| Crystal | Space group | System | observed | Method | Remark | Result |
|---|---|---|---|---|---|---|
| Zn6S5Se | P1 | S_i⁰ defect, 36-atom supercell | - | HSE06 | - | computed widest gap near the Fermi level 2.512 eV; computed gap between filled and empty levels 2.512 eV |
| GaI2 | C2 | - | - | vdW-DF-C09 | doubtful | computed widest gap near the Fermi level 1.927 eV; computed gap between filled and empty levels 1.927 eV |
| InN | F-43m | Cr_In defect, 1-in-16 replacement | undoped InN (zincblende, F-43m): band gap 0.61 eV (direct) | MN15 | doubtful: the moment doesn't fit the electron count, so bands are partly filled on this k-mesh | computed widest gap near the Fermi level 0.350 eV; computed gap between filled and empty levels 0.000 eV; net spin moment of the cell 2.75 μB; largest spin moment on one atom 2.496 μB |
| In8SeS7 | Pm | - | - | AM05 | - | computed widest gap near the Fermi level 1.286 eV; computed gap between filled and empty levels 1.286 eV |
| Sr3SiO | Pnma | Ge_Si defect, 1-in-8 replacement | undoped Sr3SiO (Pnma): band gap 0.84 eV (powder, diffuse reflectance) | PBEsol | - | computed widest gap near the Fermi level 0.282 eV; computed gap between filled and empty levels 0.282 eV |
| Pb7GaS4Te4 | P1 | dopant pair: middle | - | r2SCAN | - | computed widest gap near the Fermi level 0.760 eV; computed gap between filled and empty levels 0.760 eV |
| α-Si3N4 | - | Mn_Si defect (site 1 of 2), 1-in-24 replacement | undoped Si3N4 (P31c): optical gap 5.6 eV (powder, diffuse reflectance edge) | r2SCAN+rVV10 | doubtful | computed widest gap near the Fermi level 1.655 eV |
| Mg4Zn4S7Se | Pm | neutral Zn vacancy (site 4 of 4), 32-atom cell | - | HSE06 | - | computed widest gap near the Fermi level 1.767 eV; computed gap between filled and empty levels 0.992 eV; net spin moment of the cell 2 μB; largest spin moment on one atom 0.511 μB |
| Sb2Se2Te | R-3m | - | - | PBEsol | - | computed widest gap near the Fermi level 0.315 eV; computed gap between filled and empty levels 0.315 eV |
| SnCu2MgSe4 | I-42m | In_Sn defect, 1-in-4 replacement | - | HSE06 | - | computed widest gap near the Fermi level 0.975 eV; computed gap between filled and empty levels 0.000 eV |
| Ga7P3As4 | Imm2 | - | - | r2SCAN+rVV10 | - | computed widest gap near the Fermi level 1.501 eV; computed gap between filled and empty levels 1.501 eV |
| AlPtCoTi | R3m | Sc_Ti defect, 1-in-8 replacement | - | HSE06 | - | computed widest gap near the Fermi level 0.496 eV; computed gap between filled and empty levels 0.000 eV |